Computed values

We ran r²SCAN on cubic perovskite BaTiO3 (under uniaxial strain of -1.6% in the [110] direction) and found that its lowest zone-center optical phonon frequency (negative if imaginary) is -240.7 cm^-1. We ran PBEsol on NbZr2O6 in No. 164 and found that its lowest zone-center optical phonon frequency (negative if imaginary) is 112.3 cm^-1. When K2RhF6 in No. 164 is calculated with PBEsol, the lowest zone-center optical phonon frequency (negative if imaginary) is 55.87 cm^-1. When a 2D slab of FeS is calculated with PBE, the lowest zone-center optical phonon frequency (negative if imaginary) is 248.0 cm^-1. We ran r²SCAN on Al6PAs2Sb3 in No. 156 ((0001) plane strained biaxially by +2.25%) and found that its lowest zone-center optical phonon frequency (negative if imaginary) is 39.68 cm^-1. When NiSi2 in No. 225 (under uniaxial strain of -2.25% in the [110] direction) is calculated with MACE-MPA-0 (machine-learned potential), the lowest zone-center optical phonon frequency (negative if imaginary) is 259.0 cm^-1. When SiVN2F2 in No. 6 is calculated with PET-OMat-S (machine-learned potential), the lowest zone-center optical phonon frequency (negative if imaginary) is 113.8 cm^-1. We ran LDA on wurtzite InSb (-1.5% (0001) biaxial strain, out-of-plane dimension fixed) and found that its lowest zone-center optical phonon frequency (negative if imaginary) is 26.87 cm^-1. When hexagonal CdSe ((0001) plane strained biaxially by +0.8%) is calculated with PBEsol, the lowest zone-center optical phonon frequency (negative if imaginary) is 31.70 cm^-1. We ran PBEsol on LiH in No. 225 ((001) plane strained biaxially by +1%) and found that its lowest zone-center optical phonon frequency (negative if imaginary) is 589.0 cm^-1, its mean clamped-ion dielectric constant is 4.678, its long-wavelength refractive index n∞ averaged over polarisation directions is 2.163 and its birefringence (ne − no) is -0.025. Experimentally, unstrained LiH (Fm-3m) has an electronic permittivity of 3.6 (low temperature) and a refractive index of 1.9 (prism indices at 436-589 nm extrapolated to infinite wavelength). We ran PET-OMAD-S (machine-learned potential) on CsGaCuAs2 in No. 115 and found that its lowest zone-center optical phonon frequency (negative if imaginary) is 38.61 cm^-1. We ran MACE-MPA-0+D3(BJ) (machine-learned potential) on ZrSe2 in No. 164 (under uniaxial strain of +1% in the [1-100] direction) and found that its lowest zone-center optical phonon frequency (negative if imaginary) is 127.8 cm^-1. When Bi4Te2Se in No. 166 is calculated with PBE+D3(BJ), the lowest zone-center optical phonon frequency (negative if imaginary) is 30.42 cm^-1. We ran SevenNet-0 (machine-learned potential) on RuVO4 in P21/c and found that its lowest zone-center optical phonon frequency (negative if imaginary) is 85.89 cm^-1. When hcp Cd ((0001) plane strained biaxially by -4.5%) is calculated with PBEsol, the lowest zone-center optical phonon frequency (negative if imaginary) is 38.81 cm^-1. We ran r²SCAN on fluorite MgF2 in No. 225 and found that its lowest zone-center optical phonon frequency (negative if imaginary) is 258.2 cm^-1, its mean clamped-ion dielectric constant is 2.060, its long-wavelength refractive index n∞ averaged over polarisation directions is 1.435 and its birefringence (ne − no) is 0.000. Measurements on MgF2 (P42/mnm) find a size of the birefringence of 0.012 (single crystal, green light, optically positive). Measurements on MgF2 (rutile, P42/mnm) find an electronic permittivity of 1.91. Measurements on MgF2 (tetragonal, P42/mnm) find a refractive index of 1.38 (anisotropic).